Computed values

IrPt2 (P-3m1), Ru substitutional on Ir, 1 out of 9 | r²SCAN | near-Fermi-level density of states (DOS, window half-width ≈ 0.4 eV): 1.315 states/eV per atom
SnTaTi (I4/mmm) | PET-OMAD-S (machine-learned potential) | lowest zone-center optical phonon frequency (negative if imaginary): 84.28 1/cm
AsGa3N2 (P6_3mc), Mn substitutional on Ga (next to 4 N), 1 out of 24 | r²SCAN (remark: doubtful: the moment doesn't fit the electron count, so bands are partly filled on this k-mesh) | net spin magnetisation per cell: 4.668 μ_B | largest atomic spin magnetic moment: 4.136 μ_B
SrZn2In (R3m), (11-20) surface, 8.8 Å film | HSE (remark: doubtful: it includes the strain energy of another functional's geometry) | surface energy σ: 0.70 J m⁻²
AsSU (I4/mmm), neutral S monovacancy, 30-atom supercell | rVV10 | near-Fermi-level density of states (DOS, window half-width ≈ 0.4 eV): 1.583 states/eV per atom | spin polarization near the Fermi level: 68.16 % | largest atomic spin magnetic moment: 1.919 μ_B
Br6Li2U (P-31c), 2D sheet, thickness of 2 layers | HISS (remark: not the ground state) | net spin moment: 0.22 μB per atom
Sr5Ca3Si4 (Pm), neutral Sr vacancy (site 1 of 5), 24-atom cell, from the pure elements | r²SCAN | defect formation energy: 3.03 eV
Ca2CuLa (P4mm), (110) surface plane, d_slab = 7.6 Å | r²SCAN | near-Fermi-level density of states (DOS, window half-width ≈ 0.2 eV): 1.153 states/eV per atom
Cs2InBr5 (I4mm) | r²SCAN | bulk modulus B: 10 GPa
Al2GaPSb2 (Cm), (010) surface plane, d_slab = 10.5 Å | HSEsol | conduction band minimum below the vacuum level: 4.20 eV
Cd7Se3Te4 (P1), As substituting for Te (site 2 of 4), 1 in 8 | GGA-PBEsol | ΔE_sub: 1.37 eV
AgCuO2 (P6_3/mmc), Cd substitutional on Cu, 1 out of 8 | r²SCAN | cell length a: 3.010 Å | lattice parameter c: 12.33 Å | mean distance between the dopant and its 6 nearest neighbours: 2.169 Å | per-atom volume change ΔV/V0: 3.382 %
In4Ir2Y3 (P-6) | HISS | near-Fermi-level density of states (DOS, window half-width ≈ 0.4 eV): 0.426 states/eV per atom | G_VRH: 41.04 GPa | E_Hill: 107.9 GPa | C11: 152.2 GPa | C12: 56.89 GPa | C13: 87.51 GPa
ScRu2CoGa4 (R-3m) | r2SCAN+rVV10 | near-Fermi-level density of states (DOS, window half-width ≈ 0.2 eV): 0.318 states/eV per atom
MnP-type PdSi | r²SCAN | calculated density: 7.565 g/cc | average nearest-neighbor distance: 2.436 Å | cell length a: 5.568 Å | unit-cell parameter b: 3.457 Å | lattice parameter c: 6.135 Å | avg. distance from Pd to its 10 NNs: 2.666 Å; vs observed: density 7.69 g/cm³, a = 5.617, b = 3.391, c = 6.153 Å (diffraction, on the paper's own axes)
AtCs4O5 (I4) | HSEsol (remark: doubtful: the average over energy may be far from the value at the Fermi level itself, and can even change the other way) | near-Fermi-level density of states (DOS, window half-width ≈ 0.4 eV): 0.269 states/eV per atom
CuTi3Zn2 (P4/mmm), neutral interstitial H atom, 24-atom supercell | optPBE-vdW | near-Fermi-level density of states (DOS, window half-width ≈ 0.4 eV): 1.078 states/eV per atom
GeI3Tl (Pnma), Pb substitutional on Tl, 1 out of 8 | r²SCAN | theoretical widest gap in the density of states around EF: 2.070 eV | theoretical ε(lowest unoccupied) − ε(highest occupied): 0.000 eV
CoGa3Sc (Pm-3m), neutral Sc-on-Ga antisite (14-fold site), 30-atom supercell | r²SCAN | mean outward displacement of first-shell atoms from the defect site: 0.027 Å | displacement d_max of the most displaced host atom: 0.276 Å
Cu6Ni (C2/m), (001) surface plane, d_slab = 15.0 Å | GGA-PBEsol | near-Fermi-level density of states (DOS, window half-width ≈ 0.2 eV): 0.421 states/eV per atom
rocksalt SeSn, Hf substitutional on Sn, Hf doping level: 12.5% | GGA-PBEsol | theoretical ε(lowest unoccupied) − ε(highest occupied): 0.000 eV
AlAs5Ga2In2 (I-4m2), neutral As monovacancy (next to 2 Ga and 2 In), 30-atom host supercell, chemical potentials taken from the elemental phases | HSE (remark: doubtful: it includes the strain energy of another functional's geometry) | defect formation energy: 3.14 eV
BiFeLa2O6 (R3) | PBEsol+DMFT | largest long-lived d-shell local moment in the paramagnetic state: 4.739 μ_B | max. instantaneous d moment: 4.764 μ_B
HgS2SeZn2 (R3m), neutral Zn-on-Hg antisite, 24-atom supercell | r²SCAN | mean outward displacement of first-shell atoms from the defect site: -0.154 Å | displacement d_max of the most displaced host atom: 0.222 Å
Ge3Mo12Pt (Pmmm), As substitutional on Ge (site 2 of 2), 1 out of 6 | r2SCAN+SOC | near-Fermi-level density of states (DOS, window half-width ≈ 0.4 eV): 0.507 states/eV per atom
Hf3Zr2S4Se6 (Cm), sheet, 1 layer | r2SCAN+D3(BJ)+SOC (remark: doubtful) | me*: 0.40 m_0
AgBaMg2Si (I4mm), (100) surface plane, d_slab = 6.8 Å | rev-vdW-DF2 | near-Fermi-level density of states (DOS, window half-width ≈ 0.2 eV): 0.638 states/eV per atom
Na2GaI3 (Immm) | HSE | theoretical widest gap in the density of states around EF: 3.263 eV | theoretical ε(lowest unoccupied) − ε(highest occupied): 3.263 eV
AuGaS2 (R-3m) | GGA-PBEsol | hole effective mass (harmonic mean over directions): 0.533 m_0 | G_VRH: 23.33 GPa | E_Hill: 63.81 GPa | C11: 99.88 GPa | C12: 39.79 GPa
Mo3S3SeTe2 (Cm) | r2SCAN+rVV10 | bulk modulus B: 51 GPa
La2YCu3O6 (C2/m), (110) surface, 10.8 Å film | DFT-LDA | conduction band minimum below the vacuum level: 1.90 eV
HfTe (P4/nmm), 2D sheet, thickness of 2 layers | r2SCAN+D3(BJ) | near-Fermi-level density of states (DOS, window half-width ≈ 0.2 eV): 0.629 states/eV per atom